* chalcopyrite zinc tin diarsenide, -1% (001) biaxial strain: HSE calculated minimum vertical band gap 0.683 eV, strain energy 1.567 meV per atom, avg. in-plane stress (+ = tension) -0.986 GPa [observed: unstrained ZnSnAs2 (I-42d): band gap = 0.75 eV]
* CdSnGeZnSe4 (space group Pm): GGA-PBEsol calculated minimum vertical band gap 0.836 eV
* KCuO (space group I4/mmm), -3% biaxial strain in the (001) plane: r²SCAN calculated minimum vertical band gap 1.852 eV
* Rb2PtSe2 (space group Immm), (100) plane strained biaxially by +3.6%, remaining dimensions unchanged: HSE calculated minimum vertical band gap 2.580 eV, strain energy 12.76 meV per atom, avg. in-plane stress (+ = tension) 1.776 GPa
* CaZrN2 (space group R-3m), at 1.5 GPa: HSE calculated minimum vertical band gap 2.140 eV
* Mg2S3O (space group P21): r²SCAN calculated minimum vertical band gap 2.238 eV
* InGaAl2N4 (space group Amm2): HSE calculated minimum vertical band gap 2.890 eV
* AgCd2InS4 (space group I-42m), -1.5% (001) biaxial strain: HSE calculated minimum vertical band gap 1.817 eV, strain energy 1.772 meV per atom, avg. in-plane stress (+ = tension) -0.759 GPa